Calculated properties

With LDA, we obtain for Lu2N2P (space group I4/mmm) an atomic volume of 14.7 Å^3/atom. Calculations on AlCuTi2 (space group Pmmm) with r2SCAN yield an atomic volume of 15.0 Å^3/atom. With HSE06, we obtain for BaOsF6 (space group R-3m) (at 5 GPa) an atomic volume of 14.0 Å^3/atom. As measured, unstrained Pd3Ti (Pm-3m) has a volume of 13.94 Å³/atom (diffraction). With PBEsol, we obtain for L12 Pd3Ti ([111] axis strained uniaxially by -2.4%) an atomic volume of 14.3 Å^3/atom. Calculations on Ge2Ni3Si2Zr (space group Pm) with HSE06 yield an atomic volume of 14.2 Å^3/atom. With r2SCAN, we obtain for BGaP2 (space group R3m) an atomic volume of 15.8 Å^3/atom. With PBEsol, we obtain for Ba2SSe3Zn2 (space group P1) an atomic volume of 33.4 Å^3/atom. Calculations on Ge2MoZr2 (space group P4/mbm) ((100) in-plane biaxial strain of +3%) with r2SCAN yield an atomic volume of 18.5 Å^3/atom. Calculations on AgO6ScSr2 (space group Fm-3m) with MACE-MPA-0 (machine-learned potential) yield an atomic volume of 13.5 Å^3/atom. As measured, CO2 (Pa-3) has a volume of 14.82 Å³/atom (150 K, diffraction). With MACE-MPA-0+D3(BJ) (machine-learned potential), we obtain for CO2-III (space group Cmce) an atomic volume of 16.8 Å^3/atom. With MACE-MPA-0 (machine-learned potential), we obtain for B2Fe5Si (space group I4/mcm) ([100] axis strained uniaxially by +1.6%) an atomic volume of 9.6 Å^3/atom. When unstrained NbS (P63/mmc) is measured, the volume is 15.42 Å³/atom (diffraction). Calculations on NiAs-type NbS ([11-20] axis strained uniaxially by -0.75%) with r²SCAN+SOC yield an atomic volume of 15.6 Å^3/atom. Calculations on Ca4CoNi3Ga8 (space group Cm) with PBEsol yield an atomic volume of 17.5 Å^3/atom. With SG4, we obtain for CaMgSb2 (space group I4/mmm) an atomic volume of 26.4 Å^3/atom. With PBEsol, we obtain for CaLa2MgO5 (space group Immm) an atomic volume of 14.5 Å^3/atom. With r2SCAN, we obtain for BrCdCl2Rb (space group P4/mmm) ([001] axis strained uniaxially by +2%) an atomic volume of 30.4 Å^3/atom.